Calculated properties

When CdC4N2H10Cl4F6 (C2/c) is measured, the volume is 12.88 Å³/atom (293 K, diffraction). With r2SCAN+rVV10, we obtain for CdC4N2H10Cl4F6 [C2/c] an atomic volume of 12 Å3/atom.
With r2SCAN+rVV10, against HSE06's band edges, we obtain for aluminum in an interstitial position (Al_i) in SiTeS [P21/c] a defect donor level below the conduction band edge of 1.19 eV, an acceptor level position above E_v of 1.48 eV and a distance of the deepest charge transition level from the closer band edge of 1.19 eV.
Calculations on InGeSe3 [P-31m] with vdW-DF3-opt2 yield a magnetic moment of 0.0 μB per atom.
Calculations on K2ZnO2 [Ibam] with r²SCAN yield a magnetic moment of 0.0 μB per atom.
With r²SCAN, we obtain for La5Si4 [P41212] a shear modulus of elasticity of 29 GPa and an E-modulus of 75 GPa.
Calculations on AgCuHgSnSe4 [I-4] with HSE06+D3 yield an atomic volume of 25 Å3/atom.
With HSE06, we obtain for Li7VAs4 [C2/c] a calculated band gap E_g of 1.7 eV.
Calculations on Bi2InS4 [R-3m] with r2SCAN+rVV10 yield a formation energy from the elements of -0.4 eV/atom.
Calculations on CaAg10Al2 [C2/m] with r²SCAN yield a shear modulus of elasticity of 28 GPa and an E-modulus of 77 GPa.
Calculations on FeSi17N24 [Pm] with PBE0 yield an atomic volume of 10 Å3/atom.
With r2SCAN+rVV10, we obtain for the (100) surface of MgBeSn2As4 [I-4] a surface energy γ of 1.0 J/m^2.
With r2SCAN+rVV10, we obtain for Ga2SiSe [I-42d] (elements: metals) a lowest formation energy of an A_B + B_A antisite defect pair of 1.10 eV.